| crystal | symmetry | system | functional | result | experimental value |
|---|---|---|---|---|---|
| In2ScAlO6 | Cm | uniaxial strain ∥ [100]: -3% | PBE | volume 12.2 Å³ per atom | - |
| InAlSe3 | R-3c | at 2 GPa | PET-OMat-S+D3(BJ) (machine-learned potential) | volume 21.9 Å³ per atom | - |
| rock-salt BaSe | - | - | r2SCAN | volume 37.1 Å³ per atom | volume = 35.94 Å³/atom (diffraction) |
| Ge5Si3 | R3m | +1.5% uniaxial strain along [0001] | B3PW91 | calculated electronic band gap 1.46 eV | - |
| ZrCo6Ge3Si3 | P-6m2 | at 6 GPa | PBEsol | volume 11.9 Å³ per atom | - |
| Ca2TiGeN4 | I-4 | (001) plane strained biaxially by -2% | PBEsol | lattice strain perpendicular to the (001) planes 4.825 % | - |
| TiSnS4 | - | ultrathin sheet, strained -1.2% along both in-plane axes | PBE | average nearest-neighbor distance ⟨dNN⟩ 2.476 Å; vertical distance between the top and bottom atoms 2.942 Å; minimum distance from S to its nearest neighbors 2.447 Å; longest S–X distance (X = first-shell neighbor) 2.611 Å | - |
| YScGaN3 | P3m1 | - | PBE | reciprocal of the direction-averaged inverse hole effective mass 0.637 m0 | - |
| HfNbCN | R3m | under an applied pressure of 5 GPa | r2SCAN | electronic density of states near the Fermi level (within about 0.2 eV) 0.319 states/eV per atom; mean carrier speed at the Fermi energy 6.854 10⁵ m/s | - |
| TiVMnFe | P4mm | at 2.5 GPa | WC | calculated electronic band gap 0.00 eV | - |
| Sr2HfZrS2O4 | I4/m | - | HSE06@PBE | calculated electronic band gap 4.07 eV | - |
| rock-salt KBr | Fm-3m | - | SCAN | volume 35.6 Å³ per atom | volume = 35.94 Å³/atom (diffraction) |